According to r²SCAN, Ga₂AlAs₂Sb (P3m1) has a Hill-averaged shear modulus G_H of 41.18 GPa, a Hill Young's modulus E_H of 102.2 GPa, a C11 of 127.6 GPa, a C12 of 38.62 GPa and a C13 of 30.56 GPa.
According to GGA-PBE, WO3 (P4/nmm) has a Hill-averaged shear modulus G_H of 90.91 GPa, a Hill Young's modulus E_H of 226.9 GPa, a C11 of 336.0 GPa, a C12 of 187.6 GPa and a C13 of 81.57 GPa.
At the r²SCAN+D3(BJ)-ATM level, ordered Zr₀.₅Ti₀.₅S₂ (P3̄m1) shows a Hill-averaged shear modulus G_H of 26.81 GPa, a Hill Young's modulus E_H of 65.15 GPa, a C11 of 145.9 GPa, a C12 of 29.44 GPa and a C13 of 8.16 GPa.
According to GFN1-xTB (tight binding), CGeSi4 (P3m1) has a Hill-averaged shear modulus G_H of 33.35 GPa, a Hill Young's modulus E_H of 89.23 GPa, a C11 of 124.2 GPa, a C12 of 77.32 GPa, a C13 of 55.60 GPa and a C33 of 208.8 GPa.
According to MACE-MPA-0 (machine-learned potential), ordered Hf₀.₅Zr₀.₅C (P4/mmm) has a Hill-averaged shear modulus G_H of 195.9 GPa, a Hill Young's modulus E_H of 476.5 GPa, a C11 of 536.6 GPa, a C12 of 152.4 GPa, a C13 of 148.8 GPa and a C33 of 544.1 GPa.
According to GGA-PBEsol, In₃PBi₂ (P3m1) has a Hill-averaged shear modulus G_H of 15.86 GPa, a Hill Young's modulus E_H of 42.20 GPa, a C11 of 63.94 GPa, a C12 of 31.65 GPa, a C13 of 27.11 GPa and a C33 of 74.09 GPa.
According to PET-OMAD-S (machine-learned potential), SnGeSiN₄ (Pm) has a Hill-averaged shear modulus G_H of 54.70 GPa, a Hill Young's modulus E_H of 147.3 GPa, a VRH Poisson's ratio of 0.347, an empirically predicted hardness H_V of 8.260 GPa, a longitudinal acoustic velocity (polycrystalline average) of 6.813 km/s and a polycrystalline shear wave velocity of 3.300 km/s.
According to PET-OMat-S (machine-learned potential), Ga₃PAsSb (P3m1) (with the lattice vectors of In₃PAsSb) has a Hill-averaged shear modulus G_H of 23.96 GPa, a Hill Young's modulus E_H of 48.94 GPa, a C11 of 48.66 GPa, a C12 of 2.95 GPa, a C13 of -0.71 GPa and a C33 of 52.97 GPa.
At the PET-OMAD-S (machine-learned potential) level, ZnAlPS (R3m) shows a Hill-averaged shear modulus G_H of 39.58 GPa, a Hill Young's modulus E_H of 101.6 GPa, a C11 of 137.5 GPa, a C12 of 51.32 GPa, a C13 of 43.43 GPa and a C33 of 151.2 GPa.
According to GFN1-xTB (tight binding), wurtzite InAs has a Hill-averaged shear modulus G_H of 14.79 GPa, a Hill Young's modulus E_H of 40.59 GPa, a C11 of 73.53 GPa, a C12 of 44.27 GPa, a C13 of 37.72 GPa and a C33 of 90.90 GPa. In experiments on InAs (F-43m), the shear modulus is 28 GPa and the Young's modulus is 74 GPa.
At the MACE-MPA-0 (machine-learned potential) level, In₂GaAlO₆ (Cm) shows a Hill-averaged shear modulus G_H of 58.90 GPa, a Hill Young's modulus E_H of 153.8 GPa, a VRH Poisson's ratio of 0.305, a longitudinal acoustic velocity (polycrystalline average) of 6.127 km/s, a polycrystalline shear wave velocity of 3.243 km/s and a Debye temperature from elastic wave velocities of 464.8 K.
At the CHGNet 0.3.0 (machine-learned potential) level, rocksalt PbSe shows a Hill-averaged shear modulus G_H of 4.21 GPa, a Hill Young's modulus E_H of 12.14 GPa, a C11 of 41.34 GPa, a C12 of 30.92 GPa, a C44 of 3.65 GPa and a VRH Poisson's ratio of 0.441. Experimentally, it has a shear modulus of 26.2 GPa (isotropic average of measured elastic constants), a Young's modulus of 65.2 GPa (rock salt, ultrasonic sound velocity), a C11 of 123.7 GPa (rock salt, 298 K), a C12 of 19 GPa (cubic), a C44 of 15.91 GPa (298 K) and a Poisson's ratio of 0.291 (isotropic average of measured elastic constants).
At the PET-OMAD-S (machine-learned potential) level, ZrSn₅N₈ (F4̄3m) shows a Hill-averaged shear modulus G_H of 95.17 GPa, a Hill Young's modulus E_H of 242.5 GPa, a C11 of 278.0 GPa, a C12 of 129.6 GPa and a C44 of 112.4 GPa.
According to PET-OMat-S (machine-learned potential), NiO (R-3m) has a Hill-averaged shear modulus G_H of 89.83 GPa, a Hill Young's modulus E_H of 230.6 GPa, a C11 of 292.4 GPa, a C12 of 114.4 GPa, a C13 of 126.0 GPa and a C33 of 281.5 GPa. Measurements on NiO (R-3m) find a shear modulus of 90.5 GPa (trigonal, single crystal, 296 K, Hill average from single-crystal constants, ultrasonic pulse) and a Young's modulus of 231.9 GPa (single crystal, 298 K, Voigt-Reuss-Hill average of measured pseudocubic elastic constants).
At the r²SCAN level, diamond cubic Si (Fd3̄m) shows a Hill-averaged shear modulus G_H of 69.40 GPa, a Hill Young's modulus E_H of 168.0 GPa, a C11 of 167.9 GPa, a C12 of 60.97 GPa and a C44 of 82.62 GPa. As measured, Si (Fd-3m) has a shear modulus of 66.2 GPa, a Young's modulus of 161 GPa (polycrystal, approximate value), a C11 of 166 GPa (single crystal, 300 K), a C12 of 65 GPa (cubic, single crystal) and a C44 of 80 GPa (cubic, single crystal, 298 K, adiabatic).
At the AM05 level, HfMn (Pm3̄m) (remark: doubtful: the cell isn't fully relaxed) shows a Hill-averaged shear modulus G_H of 75.16 GPa, a Hill Young's modulus E_H of 197.4 GPa, a C11 of 310.8 GPa, a C12 of 108.7 GPa, a C44 of 61.55 GPa and a VRH Poisson's ratio of 0.313.
At the SevenNet-l3i5 (machine-learned potential) level, Mn₃Co₂Ni (P4/mmm) shows a Hill-averaged shear modulus G_H of 81.25 GPa, a Hill Young's modulus E_H of 181.4 GPa, a C11 of 142.5 GPa, a C12 of 50.31 GPa, a C13 of 48.87 GPa and a C33 of 129.1 GPa.
According to PET-OMAD-S (machine-learned potential), MgCu₂SnSe₄ (C2/m) (remark: doubtful: it relaxed to a cell whose proportions differ from the given one's by over 8%) has a Hill-averaged shear modulus G_H of 30.43 GPa, a Hill Young's modulus E_H of 80.28 GPa, a VRH Poisson's ratio of 0.319, a longitudinal acoustic velocity (polycrystalline average) of 4.237 km/s, a polycrystalline shear wave velocity of 2.185 km/s and a Debye temperature from elastic wave velocities of 272.6 K.
At the SevenNet-0 (machine-learned potential) level, TiSiC₂ (P3m1) shows a Hill-averaged shear modulus G_H of 66.50 GPa, a Hill Young's modulus E_H of 178.6 GPa, a C11 of 310.2 GPa, a C12 of 149.7 GPa, a C13 of 132.6 GPa and a C33 of 263.4 GPa.
According to PET-MAD-S 1.6 (machine-learned potential), In2AlN3 (I-4m2) has a Hill-averaged shear modulus G_H of 76.95 GPa, a Hill Young's modulus E_H of 198.9 GPa, a C11 of 287.4 GPa, a C12 of 58.14 GPa, a C13 of 131.1 GPa and a C33 of 222.2 GPa.
At the SevenNet-l3i5 (machine-learned potential) level, SiTa (P6₃/mmc) (remark: doubtful: it relaxed to a cell whose proportions differ from the given one's by over 8%) shows a Hill-averaged shear modulus G_H of 77.95 GPa, a Hill Young's modulus E_H of 204.3 GPa, a C11 of 224.1 GPa, a C12 of 118.0 GPa, a C13 of 179.9 GPa and a C33 of 303.6 GPa.
At the GGA-PBE level, cubic SrTiO3 (Pm-3m) shows a Hill-averaged shear modulus G_H of 110.0 GPa, a Hill Young's modulus E_H of 271.1 GPa, a C11 of 311.6 GPa, a C12 of 97.69 GPa and a C44 of 112.0 GPa. Experimentally, it has a shear modulus of 117 GPa (cubic perovskite), a Young's modulus of 285 GPa, a C11 of 315.6 GPa (single crystal, 300 K), a C12 of 102.5 GPa (cubic, single crystal) and a C44 of 127 GPa (cubic).
According to GGA-PBE, CuPt-ordered InP₀.₅As₀.₅ (R3m) has a Hill-averaged shear modulus G_H of 27.34 GPa, a Hill Young's modulus E_H of 70.04 GPa, a C11 of 94.85 GPa, a C12 of 35.96 GPa, a C13 of 28.81 GPa and a C33 of 103.1 GPa.
According to SevenNet-l3i5 (machine-learned potential), PtCoGeSi (Pm) has a Hill-averaged shear modulus G_H of 41.92 GPa and a Hill Young's modulus E_H of 115.3 GPa.
At the MACE-MPA-0 (machine-learned potential) level, Mg2STe (R3m) shows a Hill-averaged shear modulus G_H of 15.64 GPa, a Hill Young's modulus E_H of 42.19 GPa, a C11 of 71.86 GPa, a C12 of 34.79 GPa, a C13 of 32.37 GPa and a C33 of 74.67 GPa.
At the CHGNet 0.3.0 (machine-learned potential) level, SrCaAl₂O₆ (P4/mmm) shows a Hill-averaged shear modulus G_H of 49.91 GPa, a Hill Young's modulus E_H of 133.1 GPa, a C11 of 201.9 GPa, a C12 of 111.3 GPa, a C13 of 87.65 GPa and a C33 of 221.8 GPa.
According to SevenNet-0 (machine-learned potential), IrRhNiAl₃ (P3m1) has a Hill-averaged shear modulus G_H of 24.33 GPa, a Hill Young's modulus E_H of 70.00 GPa, a C11 of 253.4 GPa, a C12 of 169.7 GPa, a C13 of 154.8 GPa and a C33 of 248.1 GPa.
At the PET-MAD-S 1.6 (machine-learned potential) level, In₂GaP₂As (P3m1) shows a Hill-averaged shear modulus G_H of 32.82 GPa, a Hill Young's modulus E_H of 84.02 GPa, a C11 of 113.3 GPa, a C12 of 41.51 GPa, a C13 of 34.37 GPa and a C33 of 126.0 GPa.
At the PBE+D3(BJ) level, In₄TeSe₂S (P3m1) shows a Hill-averaged shear modulus G_H of 12.88 GPa, a Hill Young's modulus E_H of 33.04 GPa, a C11 of 59.84 GPa, a C12 of 19.02 GPa and a C13 of 11.51 GPa.
According to GFN1-xTB (tight binding), Ga₃ScO₆ (R3̄) has a Hill-averaged shear modulus G_H of 26.38 GPa, a Hill Young's modulus E_H of 74.08 GPa, a maximum zone-centre phonon frequency ω_max of the modelled cell of 614.2 cm-1, an E_rel (reference: R3 ordering, 50% unlike pairs) of 81.60 meV atom⁻¹, a VRH Poisson's ratio of 0.404 and a longitudinal acoustic velocity (polycrystalline average) of 5.356 km/s.
At the PET-OMAD-S (machine-learned potential) level, In4PAsSb2 (Cm) shows a Hill-averaged shear modulus G_H of 21.73 GPa, a Hill Young's modulus E_H of 56.71 GPa, a VRH Poisson's ratio of 0.305, an empirically predicted hardness H_V of 3.281 GPa, a longitudinal acoustic velocity (polycrystalline average) of 3.746 km/s and a polycrystalline shear wave velocity of 1.985 km/s.
At the PET-MAD-S 1.6 (machine-learned potential) level, ZrWSe₄ (Pc) shows a Hill-averaged shear modulus G_H of 31.99 GPa, a Hill Young's modulus E_H of 85.84 GPa, a VRH Poisson's ratio of 0.342, a longitudinal acoustic velocity (polycrystalline average) of 4.253 km/s, a polycrystalline shear wave velocity of 2.087 km/s and a Debye temperature from elastic wave velocities of 248.0 K.